SrPbH2O2ClBr (P3m1) (2 + 2 superlattice) was studied in DFT (r2SCAN), where its D$_{calc}$ equals 4.741 g/cc, its mean NN distance equals 1.824 Å, its lattice parameter along the a axis equals 4.179 Å, its unit-cell parameter c equals 20.58 Å, its average distance from Sr to its 3 nearest neighbors equals 2.493 Å and its average distance from Pb to its 3 nearest neighbors equals 2.510 Å. RhIn$_{2}$ (P4/mmm) was studied in SevenNet-0 (machine-learned potential), where its E$_{form}$ equals -0.35 eV/atom. Zn$_{2}$C (Fm$\bar{3}$m) was studied in SevenNet-l3i5 (machine-learned potential), where its bulk modulus equals 138 GPa. Sr$_{2}$CdNBi (P4/mmm) was studied in PET-MAD-S 1.6 (machine-learned potential), where its bulk modulus equals 53 GPa. Within hybrid DFT (HSE06), TaMoV2C2 (Pm) is found to have a calculated bandgap of 0.00 eV. Within HISS, IrGe (Pnma) is found to have a DOS within ~0.4 eV of E$_{F}$ of 0.378 states/eV per atom. IrGa2 (C2/m) was studied in TM, where its DOS within ~0.4 eV of E$_{F}$ equals 0.262 states/eV per atom. Within DFT (r2SCAN), BaSrNi$_{2}$Sn$_{2}$ (Cm) ((1+1) SL) is found to have a DOS within ~0.4 eV of E$_{F}$ of 0.542 states/eV per atom. Within SCAN, NiB (Cmcm) is found to have an E$_{form}$ of -0.25 eV/atom. As measured, NiB (Cmcm) has a formation enthalpy of -46 kJ/mol, or -0.2384 eV/atom (quoted from thermochemical reference data). Within hybrid DFT (HSE06), Ba$_{2}$CuZn$_{4}$Ge$_{3}$ (P$\bar{4}$m2) is found to have a volume per atom of 21.5 Å³/atom. EuFCl (P4/nmm) was studied in SevenNet-0 (machine-learned potential), where its E$_{form}$ equals -3.16 eV/atom. Ni$_{2}$GaSnAl (P2/c) ((2+2) SL) was studied in r2SCAN-L (remark: doubtful: it includes the strain energy of another functional's geometry), where its E$_{form}$ equals -0.33 eV/atom. Cu$_{2}$GeS$_{3}$ (Imm2) was studied in PET-OMAD-S (machine-learned potential), where its volume per atom equals 17.9 Å³/atom. Within MS-PBEl, RuCo (Pmma) (remark: doubtful: it includes the strain energy of another functional's geometry) is found to have an E$_{form}$ of 0.13 eV/atom. Within PBEsol+SOC, AlB2-type LuB$_{2}$ is found to have a calculated bandgap of 0.00 eV. TaCoPtAl (Pmma) was studied in DFT (r2SCAN), where its volume per atom equals 14.3 Å³/atom.